Computed values

With GGA-PBE, we obtain for Ir2Cu3Al3 (space group P-6m2) (at 2 GPa) a ΔV/V of -1.261 %. Calculations on HfZrMo4N6 (space group P312) (+1% biaxial strain in the (0001) plane, other dimensions held) with r²SCAN yield an avg. NN distance rNN of 2.211 Å, a shortest Zr nearest-neighbour distance of 2.267 Å and a largest Zr–ligand distance in the first coordination shell of 2.267 Å. Calculations on rock-salt zinc oxide (+1% biaxial strain parallel to (001)) with GGA-PBEsol yield a volume per atom of 9.8 Å3/atom. As measured, unstrained ZnO (P63mc) has a volume of 11.90 Å³/atom (293 K, diffraction). With r²SCAN+D3(BJ), we obtain for 1T-HfSe2 (space group P-3m1) a volume per atom of 25.2 Å3/atom. With r²SCAN, we obtain for CsKH6GeO6 (space group R3) a me* of 0.42 m₀. With GGA-PBEsol, we obtain for TaW (space group Cmmm) (uniaxial [010] strain of -4.5%) a near-Fermi-level density of states (DOS, window half-width ≈ 0.2 eV) of 0.668 states/eV per atom, a mean magnitude of the group velocity on the Fermi surface of 6.991 10⁵ m/s, an energy difference ΔE with respect to the unstrained lattice of 24.54 meV/atom and a uniaxial stress (tension positive) of -11.28 GPa. With GGA-PBE, we obtain for zinc-blende GaN (space group F-43m) (at 2 GPa) a volume per atom of 11.7 Å3/atom. As measured, GaN (P63mc) at ambient pressure has a volume of 11.52 Å³/atom (diffraction). With GGA-PBEsol, we obtain for InVC2 (space group P6_3mc) (remark: doubtful) a direction-averaged optical dielectric constant of 21.07 and a directionally averaged long-wavelength refractive index of 4.591. With HSE, we obtain for HfTi3O8 (space group Cm) ([001]–[010] shear strain: +3.6%) a calculated Eg of 4.47 eV. Calculations on δ-Ni2Al3 with WC yield a near-Fermi-level density of states (DOS, window half-width ≈ 0.2 eV) of 0.269 states/eV per atom. Calculations on Hf3WO8 (space group C222) with LAK yield a volume per atom of 13.8 Å3/atom. With MACE-MPA-0+D3(BJ) (machine-learned potential), we obtain for trigonal selenium (space group P3_221) (-3.6% biaxial strain parallel to (0001)) (remark: doubtful: it relaxed to a cell whose proportions differ from the given one's by over 8%) an energy difference ΔE with respect to the unstrained lattice of 5.271 meV/atom and an average in-plane normal stress (+ tensile, − compressive) of -0.805 GPa.